PET-MAD-S 1.6 (machine-learned potential) gives Y6AsS5 in C2/m a V/N of 21.7 Å³/atom.
PBEsol gives CaIr2In7 in I4/mmm a V/N of 22.3 Å³/atom.
PBEsol gives Pb4Se3Te in P4/mmm a V/N of 29.7 Å³/atom.
r2SCAN+D3(BJ) gives BiSb3Se2Te4 in Pm a V/N of 31.4 Å³/atom.
r2SCAN predicts that Hg2Zn3SeTe4 in Cm has a V/N of 30.1 Å³/atom.
PBEsol predicts that La3PSe2 in Immm has a V/N of 27.1 Å³/atom.
r2SCAN gives Ru2Rh3Pt4 in C2/m a V/N of 14.4 Å³/atom.
rev-vdW-DF2 gives ZrTe2 in P63mc a V/N of 30.4 Å³/atom.
PBEsol predicts that VW8Mo4 in R-3m has a V/N of 15.4 Å³/atom.
PET-OMAD-S (machine-learned potential) gives Zn6Se5Te in P31m a V/N of 23.3 Å³/atom.
MACE-MPA-0 (machine-learned potential) predicts that rutile-type IrO2 has a V/N of 11.1 Å³/atom. When IrO2 (P42/mnm) is measured, the volume is 10.68 Å³/atom (diffraction).
PBEsol predicts that LiGaSe2 in I-42d has a V/N of 23.3 Å³/atom. Experiment gives LiGaSe2 (Pna21) a volume of 22.98 Å³/atom (diffraction).
PBEsol predicts that BaSrAu4 in P6/mmm has a V/N of 25.7 Å³/atom.
r2SCAN gives Zr2CoGe in Pmc21 a V/N of 17.7 Å³/atom.
PET-OMat-S (machine-learned potential) gives TaNi2P2 in P-3m1 a V/N of 13.6 Å³/atom.
r2SCAN predicts that NbAu2Ag in R3m has a V/N of 17.6 Å³/atom.
r2SCAN gives CaMg5La4 in P4/mmm a V/N of 31.6 Å³/atom.
r2SCAN predicts that Mo4W2Si3 in C2 has a V/N of 17.6 Å³/atom.
r2SCAN gives Ni5AuInCo in Immm a V/N of 12.7 Å³/atom.
PBEsol gives Mn5Fe3Co4Sn2Si2 in I-42m a V/N of 11.7 Å³/atom.
PBEsol gives Ga2TeSe4 in I4/m a V/N of 25.2 Å³/atom.
WC predicts that Mg2Sn3O8 in C2/m has a V/N of 12.9 Å³/atom.
r2SCAN gives Zn5HgTe6 in P31m a V/N of 29.6 Å³/atom.
r2SCAN predicts that KInP in P-1 has a V/N of 29.2 Å³/atom.